Simulation summary

Formula & Space group & Case & Functional & Remark & Result & experiment \\
\hline
yttrium monoaluminate & R-3c & - & LDA & - & formation energy -3.7 eV per atom & YAlO3 (perovskite, Pnma): formation enthalpy -1813.4 kJ/mol, or -3.7589 eV/atom (298 K) \\
W3Mo & Cmmm & - & PBE & - & density of states within about 0.2 eV of the Fermi level 0.497 states/eV per atom; mean Fermi velocity 7.335 10⁵ m/s & - \\
fluorite-type CoSi2 & Fm-3m & - & PBE & - & formation energy -0.5 eV per atom & formation enthalpy -24.6 kcal/mol (298 K) \\
TaWMoP3 & P3m1 & - & WC & - & density of states within about 0.4 eV of the Fermi level 0.414 states/eV per atom & - \\
B20 RuGe & P213 & (001) surface, 9.7 Å film & HSE06 & - & work function 4.7 eV & - \\
TaNbC & P3m1 & - & LDA & doubtful: it includes the strain energy of another functional's geometry & formation energy -0.6 eV per atom & - \\
Co3Au & Pm-3m & (111) surface, 6.3 Å film & PBEsol & - & surface energy 1.8 J/m² & - \\
HfTiCo2Sb2 & R3m & neutral Co on the Hf site (Co_Hf), 24-atom supercell, referenced to the pure elements & SevenNet-0 (machine-learned potential) & - & formation energy 2.6 eV & - \\
KLaTi2O6 & Cm & Hf substitutional on Ti (Hf_Ti) (site 2 of 2), on 1 of 6 sublattice sites & PBE & - & lattice constant a 5.633 Å; lattice constant b 5.619 Å; lattice constant c 7.981 Å; mean distance from the doped site to its 6 nearest neighbours 2.078 Å; change in volume per atom 2.752 % & - \\
KLaTiO4 & P4/nmm & - & r²SCAN+rVV10 & - & theoretical smallest direct gap 3.040 eV & band gap 4.09 eV (powder) \\
SnSi2Ge3 & P3m1 & - & PBE & - & lattice constant a 4.103 Å; lattice constant c 10.11 Å; density 4.426 g/cm³; mean distance to the nearest neighbour 2.483 Å; shortest distance between two atoms other than H 2.440 Å & - \\
Ru3PtO8 & Cmmm & - & PBE & doubtful: the average over energy may be far from the value at the Fermi level itself, and can even change the other way & density of states within about 0.4 eV of the Fermi level 0.509 states/eV per atom & - \\
tetragonal zirconium oxide sulfide & - & (100) surface plane, 9.0-Å-thick slab & LDA & - & electron affinity 4.7 eV & - \\
Al2CS & R3m & (11-20) surface plane, 6.9-Å-thick slab & PET-MAD-S 1.6+D3(BJ) (machine-learned potential) & - & surface energy 1.5 J/m² & - \\
rutile GeO2 & P42/mnm & (110) surface, 9.5 Å film & PBEsol & doubtful: it includes the strain energy of another functional's geometry & surface energy 1.2 J/m² & - \\
L10 NiFe & P4/mmm & (110) surface, 8.7 Å film & PBE & - & density of states within about 0.2 eV of the Fermi level 0.852 states/eV per atom; spin polarisation near the Fermi level -57.00 %; largest spin moment on one atom 2.917 μB & - \\